LaFe₄Al₈ [I4/mmm] was studied in r²SCAN, at 300 K with vibrations, where its mean atomic volume at T = 300 K (r²SCAN, lattice vibrations included) equals 15.48 Å^3/atom. α-Ti [P63/mmc] was studied in r²SCAN, at 300 K with vibrations, where its mean atomic volume at T = 300 K (r²SCAN, lattice vibrations included) equals 17.44 Å^3/atom. Experimentally, it has a volume of 17.64 Å³/atom (diffraction). Within r²SCAN+rVV10, at 300 K with vibrations, Bi₆WO₁₂ [R-3] is found to have a mean atomic volume at T = 300 K (r²SCAN, lattice vibrations included) of 15.31 Å^3/atom. Within r²SCAN, at 300 K with vibrations, Zr₂AlSi [Amm2] is found to have a mean atomic volume at T = 300 K (r²SCAN, lattice vibrations included) of 18.94 Å^3/atom. Y₃GaO₆ [Cmc2₁] was studied in r²SCAN, at 300 K with vibrations, where its mean atomic volume at T = 300 K (r²SCAN, lattice vibrations included) equals 13.41 Å^3/atom. MgZnSn₂O₆ [R3] was studied in r²SCAN, at 300 K with vibrations, where its mean atomic volume at T = 300 K (r²SCAN, lattice vibrations included) equals 11.48 Å^3/atom. ZrTi₂Ga₄ [I4/mmm] was studied in r²SCAN, at 300 K with vibrations, where its mean atomic volume at T = 300 K (r²SCAN, lattice vibrations included) equals 16.72 Å^3/atom. Hf₄Sn₂CN [P-3m1] was studied in r²SCAN, at 300 K with vibrations, where its mean atomic volume at T = 300 K (r²SCAN, lattice vibrations included) equals 17.11 Å^3/atom. Within r²SCAN+rVV10, at 300 K with vibrations, Ag2CdGeTe4 [I-4] is found to have a mean atomic volume at T = 300 K (r²SCAN, lattice vibrations included) of 31.85 Å^3/atom. Within r²SCAN+rVV10, at 300 K with vibrations, rock-salt YBi is found to have a mean atomic volume at T = 300 K (r²SCAN, lattice vibrations included) of 31.47 Å^3/atom. Hf3Nb2Ga3 [P63/mcm] was studied in r²SCAN, at 300 K with vibrations, where its mean atomic volume at T = 300 K (r²SCAN, lattice vibrations included) equals 18.50 Å^3/atom. When Hf3Nb2Ga3 (P63/mcm) is measured, the volume is 18.30 Å³/atom (diffraction). Ti₄Ta₂C₅ [C2/m] was studied in r²SCAN, at 300 K with vibrations, where its mean atomic volume at T = 300 K (r²SCAN, lattice vibrations included) equals 11.55 Å^3/atom.